Calculated properties

fcc gold; PBEsol; c44 35.22 GPa; VRH Poisson's ratio 0.435; longitudinal wave speed c_L in a polycrystal 3.279 km s⁻¹; polycrystalline transverse sound velocity 1.114 km s⁻¹; Debye temperature from elastic constants 146.7 K [measured: C44 = 42 GPa (fcc), Poisson's ratio = 0.42, longitudinal speed of sound = 3240 m/s (293 K, hard drawn), transverse speed of sound = 1.2 km/s (293 K, hard drawn), Debye temperature = 170 K (3-layer polytype, calorimetric, Debye curve fitted where Cm = half of 3R)]
xenotime-type lutetium(III) phosphate; PBEsol; Hill shear modulus 72.15 GPa; VRH-averaged elastic modulus E 187.7 GPa; c11 293.9 GPa; c12 32.81 GPa; c13 104.1 GPa [measured: shear modulus = 73.3 GPa (Hill average of elastic constants measured by Brillouin scattering), Young's modulus = 192.1 GPa (Hill average of elastic constants measured by Brillouin scattering), C11 = 320 GPa (Brillouin scattering), C12 = 36 GPa (Brillouin scattering), C13 = 115 GPa (Brillouin scattering)]
cadmium(II) selenide (CdSe) (space group Cmc2₁); PET-OMAD-S (machine-learned potential); Hill shear modulus 14.19 GPa; VRH-averaged elastic modulus E 38.98 GPa; VRH Poisson's ratio 0.373; longitudinal wave speed c_L in a polycrystal 3.527 km s⁻¹; polycrystalline transverse sound velocity 1.586 km s⁻¹; Debye temperature from elastic constants 175.0 K [measured: CdSe (P63mc): shear modulus = 15.3 GPa, Young's modulus = 50 GPa, Poisson's ratio = 0.38 (polycrystal, 295 K, from pulse-echo speeds of sound), longitudinal speed of sound = 3.63 km/s, transverse speed of sound = 1.54 km/s (single crystal, 300 K, piezoelectrically active shear mode), Debye temperature = 180 K]
CaPt₅ (space group P6/mmm); PBEsol; ρλ along the c-axis 8.640 10⁻¹⁶ Ω m²
As₂B₃Sb (space group P3m1); PBEsol; c13 40.01 GPa; c33 305.3 GPa; c44 98.96 GPa; VRH Poisson's ratio 0.163; empirically estimated Vickers hardness 16.44 GPa; longitudinal wave speed c_L in a polycrystal 6.939 km s⁻¹
HgS (space group Cmc21); PBE; mean atomic volume 27.2 Å³ per atom [measured: HgS (F-43m): volume = 25.05 Å³/atom (diffraction)]
caesium auride (CsAu) (space group Pm-3m), -1.2% axial strain in the [001] direction; MACE-MPA-0 (machine-learned potential); elastic strain energy 0.301 meV/atom; applied uniaxial stress (σ > 0 for tension) -0.192 GPa
D022 NbPd₃ (space group I4/mmm); PBE+rVV10L; average DOS within approximately ±0.2 eV of the Fermi level 0.483 states/eV per atom; avg. Fermi velocity v_F 4.468 10⁵ m/s
ordered Mg₀.₅Zn₀.₅Se (space group R-3m), -3.6% axial strain in the [0001] direction; PBEsol; mean strain normal to the load axis 0.873 %
HfWRuC (space group P-6m2), on the lattice of HfWAlC; r2SCAN; average DOS within approximately ±0.2 eV of the Fermi level 0.483 states/eV per atom
bcc elemental potassium; r2SCAN; dimensionless electron–phonon coupling λ_el-ph 0.099; electronic mean free path at T = 300 K 67.72 nm [measured: electron–phonon coupling constant = 0.13 (empirical, from tunnelling, Tc and specific heat)]
CaSn (space group Cmcm), in the BaSn lattice; LDA; theoretical energy band gap 0.00 eV
GaBPSb (space group P3m1), -3% uniaxial strain along [0001]; PBEsol; lattice parameter a 3.753 angstrom; c-axis lattice parameter 6.075 angstrom; density ρ 5.228 g/cc; average nearest-neighbor distance 2.130 angstrom; shortest B–neighbor distance in the first coordination shell 1.958 angstrom; longest B bond length in the first coordination shell 1.958 angstrom
magnesium aluminium oxide spinel; PBE+D3(BJ); conduction-band effective mass 0.38 m_0
hcp elemental magnesium; LDA (remark: without LO-TO splitting); top zone-centre optical mode 258 cm-1 [measured: highest zone-centre phonon = 7.23 THz (hcp, 290 K, Γ3+ mode, from force-constant fit to measured phonon data)]
Al₂NP (space group R3m); PBE+D3(BJ); Hill shear modulus 57.69 GPa; VRH-averaged elastic modulus E 148.3 GPa; c11 190.8 GPa; c12 64.31 GPa; c13 65.76 GPa; c33 277.0 GPa